| crystal | space group | case | observed | method | remark | computed bandgap energy [eV] |
|---|---|---|---|---|---|---|
| Pb2SnSe2Te | Imm2 | (010) surface, 6.2 Å film | - | AM05 | - | 1.0 |
| In6P2As3Sb | Cm | - | - | B3LYP | doubtful: the gap is so narrow that the bands may be crossed or inverted | 0.1 |
| (11-20) ZnCd2Se2Te surface | P3m1 | slab thickness = 6.6 Å | - | r2SCAN meta-GGA | - | 1.9 |
| diamond cubic Si | Fd-3m | - | band gap 1.11 eV (cubic) | WC | - | 0.5 |
| (001) orthorhombic LiMgN surface | - | slab thickness = 12.5 Å | bulk LiMgN (alloy, Fm-3m): band gap 3.3 eV | HSE06@PBE | - | 1.3 |
| SnGeSi | C2/m | (100) surface, 18.6 Å film, hydrogen-capped | - | HSEsol | - | 0.9 |
| Bi2O2Se | I4/mmm | (101) surface, 7.4 Å film | - | HSE06@PBE | - | 2.5 |
| CoSi2 | - | (111)-oriented film, thickness ~12 Å, Ti replacing the outermost Si atoms | - | DFT (PBEsol) | - | 0.0 |
| GeSb2Se2Te2 | R3m | - | - | DFT-LDA | - | 0.0 |
| (100) ordered ZnSe0.2Te0.8 surface | I-4 | slab thickness = 14.2 Å | - | HSE06@PBE | - | 2.1 |
| (010) SnSi2Ge3 surface | Cm | H-capped slab of thickness 6.1 Å | - | HSE06 hybrid DFT | - | 2.1 |
| In2S3 | R-3 | - | In2S3 (I41/amd): band gap 2.12 eV (powder, optical characterisation) | DFT-LDA | - | 0.5 |
| (110) beta-Zn2V2O7 surface | C2/m | slab thickness = 5.0 Å | - | DFT (PBEsol) | - | 2.4 |
| (11-20) ordered In0.5Ga0.5P surface | P3m1 | slab thickness = 4.0 Å | bulk In0.5Ga0.5P (alloy, F-43m): band gap 1.9 eV (295 K) | AM05 | - | 1.9 |
| (110) ordered Ba0.75Sr0.25 surface | Fm-3m | slab thickness = 10.3 Å | - | DFT (PBE) | - | 0.0 |
| Ga2Al2P3As | Cm | (010) surface, 7.8 Å film | - | HSE06@PBE | - | 2.4 |
| Janus PtSSe | P3m1 | atomically thin sheet, 2-layer stack | - | PBE+D3(BJ) | - | 0.4 |
| zinc-blende AlP | F-43m | (110) surface, 11.7 Å film | bulk AlP (cubic, F-43m): band gap 2.42 eV | DFT (PBE) | - | 1.3 |
| AgCuBr2 | R3m | - | - | PBE+U | - | 1.2 |
| (11-20) MoSiC2 surface | P3m1 | slab thickness = 4.7 Å | - | vdW-DF | - | 0.0 |
| Cd2AsPSe6 | R3 | - | - | HSE06@PBE | - | 1.9 |
| Ti2TaCo6Al3 | Pmm2 | - | - | DFT (PBEsol) | - | 0.0 |
| Mg4SnSiO8 | F-43m | - | - | PBE+D3(BJ) | - | 3.2 |
| SnPtS2Se2 | P3m1 | - | - | r2SCAN+rVV10 | - | 0.2 |
| (11-20) TaPbSe2 surface | P-6m2 | slab thickness = 6.8 Å | bulk TaPbSe2 (P-6m2): band gap 0 eV (a metal, no gap) | DFT-LDA | - | 0.0 |
| (100) Pt2InAs surface | Pmn21 | slab thickness = 3.7 Å | - | DFT (PBEsol) | - | 0.0 |
| (10-10) MgScPtSi surface | P63mc | slab thickness = 11.2 Å | - | DFT (PBEsol) | - | 0.0 |
| (11-20) Ga2AlAs3 surface | P3m1 | slab thickness = 4.1 Å | - | DFT (PBE) | - | 1.7 |
| TiNbAl4 | Amm2 | (010) surface, 3.9 Å film | - | DFT (PBEsol) | - | 0.0 |
| SnSi5Ge5C | Pm | - | - | r2SCAN meta-GGA | - | 0.0 |
| SbVS4 | P2/m | sheet, 2 layers | - | LDA (VWN) | doubtful | 0.0 |
| MnZn | Pm-3m | - | - | DFT-LDA | - | 0.0 |